Simulation summary

1. cubic boron monoarsenide: PET-OMat, harmonic, on a structure that the potential relaxed and DFT didn't Γ-point TO mode frequency 686 cm⁻¹; vs observed: zone-centre TO phonon = 695 cm⁻¹ (zinc blende, Raman scattering)
2. FeSi-type chromium monosilicide: DFT (r2SCAN) net spin moment 0.30 μB per atom
3. orthorhombic caesium lead bromide: r²SCANh mean atomic volume 40.5 Å³/atom; vs observed: volume = 39.66 Å³/atom (293 K, diffraction)
4. 1T-PtS2 in P-3m1: r²SCANh calculated Eg (direct) 2.04 eV
5. B1 lead monoselenide: HSEsol Γ-point TO mode frequency 41.8 cm⁻¹; vs observed: zone-centre TO phonon = 5.4 meV (far-infrared reflection)
6. zinc blende aluminium antimonide: PET-MAD, harmonic, on a structure that the potential relaxed and DFT didn't Γ-point TO mode frequency 305 cm⁻¹; vs observed: zone-centre TO phonon = 39.5 meV, or 319 cm⁻¹ (single crystal, 300 K, p-type, infrared reflectivity)
7. face-centered cubic metallic rhodium: vdW-DF2 longitudinal sound velocity 5.51 km s⁻¹, transverse sound velocity vt 3.13 km s⁻¹, Debye temperature 415 K; vs observed: longitudinal speed of sound = 6 km/s, transverse speed of sound = 3470 m/s, Debye temperature = 480 K (low-temperature value)
8. tetragonal cadmium diphosphide, on the r2SCAN+rVV10 structure: DFT (r2SCAN) electronic part of the relative permittivity (εel) 8.92; vs observed: CdP2 (tetragonal): electronic permittivity = 8.1 (single crystal, in the basal plane, 300 K, infrared reflectivity oscillator fit)
9. B1 sodium iodide: DFT (PBE) calculated Eg (direct) 3.58 eV; vs observed: band gap = 5.8 eV
10. zircon-type holmium vanadate: vdW-DF3-opt2 lattice constant a 7.101 Å, lattice parameter c 6.257 Å; vs observed: a = 7.122, c = 6.289 Å (tetragonal zircon type, 300 K, powder XRD)
11. phenakite-type lithium orthomolybdate: DFT (LDA) formation energy -2.39 eV/atom; vs observed: formation enthalpy = -363.36 kcal/mol (298 K)
12. La₁₀OSe₁₄ in I4₁/acd: r²SCANh mean atomic volume 27.0 Å³/atom; vs observed: volume = 26.70 Å³/atom (293 K, diffraction)
13. TmPO4 in I41/amd: r²SCANh isotropic shear modulus 77.5 GPa, orientation-averaged Young's modulus 201 GPa, isotropic Poisson's ratio 0.300, elastic tensor component C11 315 GPa, elastic tensor component C12 34.8 GPa, elastic tensor component C13 109 GPa; vs observed: Young's modulus = 162 GPa (polycrystal, 98% dense), Poisson's ratio = 0.303 (polycrystal, 98% dense)
14. full-Heusler Pd₂HfIn: RPBE formation energy -0.65 eV/atom
15. Cu₂MnIn in Fm3̄m: MS2 lattice constant a 6.128 Å; vs observed: a = 6.18 Å (L2_1)
16. hübnerite (manganese tungsten oxide): vdW-DF-cx mean atomic volume 11.2 Å³/atom; vs observed: volume = 11.53 Å³/atom (diffraction)
17. skutterudite iridium triantimonide: optB86b-vdW longitudinal sound velocity 4.49 km s⁻¹, transverse sound velocity vt 2.59 km s⁻¹, Debye temperature 290 K; vs observed: longitudinal speed of sound = 4675 m/s, or 4.675 km/s (skutterudite, 298 K, ultrasonic), transverse speed of sound = 2717 m/s (skutterudite, 298 K, ultrasonic), Debye temperature = 303 K (skutterudite)
18. Heusler Ru₂MnGe, on the r2SCAN structure: RPA energy of cohesion 5.18 eV/atom
19. antifluorite disodium selenide in Fm3̄m: DFT (LDA) calculated energy gap 2.03 eV
20. trinickel phosphide in I4̄: r²SCANh mean atomic volume 10.5 Å³/atom; vs observed: volume = 10.98 Å³/atom (diffraction)
21. Zn₂MoO₄(TeO₃) in P2₁: MS2 lattice constant a 5.145 Å, b-axis length 8.459 Å, lattice parameter c 7.244 Å, crystallographic angle β 99.61 degrees
22. eitelite Na₂Mg(CO₃)₂: vdW-DF-cx, Reuss's bound, as under hydrostatic pressure incompressibility 65 GPa; vs observed: bulk modulus = 68.6 GPa (single crystal, synchrotron single-crystal XRD in a diamond-anvil cell)
23. EuIr₂Si₂ in I4/mmm: revPBE+D3 spin moment per Eu atom 6.57 Bohr magnetons
24. CrB-type scandium monosilicide in Cmcm: optB86b-vdW mean atomic volume 17.9 Å³/atom
25. dirhodium trioxide in R3̄c: revTPSS formation energy -0.67 eV/atom; vs observed: Rh2O3 (phase not stated): formation enthalpy = -91.5 kcal/mol (298 K)
26. cubic aluminum monophosphide, on the r2SCAN structure: G0W0@HSE06 calculated energy gap 2.85 eV; vs observed: band gap = 2.45 eV (300 K, indirect absorption edge)
27. LaAl in Cmcm: LAK formation energy -0.43 eV/atom
28. CsCl-type zirconium cobalt: DFT (PBEsol) lattice constant a 3.137 Å; vs observed: a = 3.181 Å (diffraction)
29. zinc blende gallium monoarsenide: B3LYP calculated energy gap 1.00 eV; vs observed: band gap = 1.42 eV (sphalerite, 298 K)
30. olivine-type cadmium orthogermanate: PBE+D3 formation energy -1.40 eV/atom
31. KPb2Cl5 in P21/c: rev-vdW-DF2 (remark: it relaxed far from the starting structure; without LO-TO splitting) maximum zone-center phonon frequency (no LO-TO splitting) 214 cm⁻¹
32. ferroelectric tin hexathiohypodiphosphate: HSE06+D3 calculated Eg (direct) 2.48 eV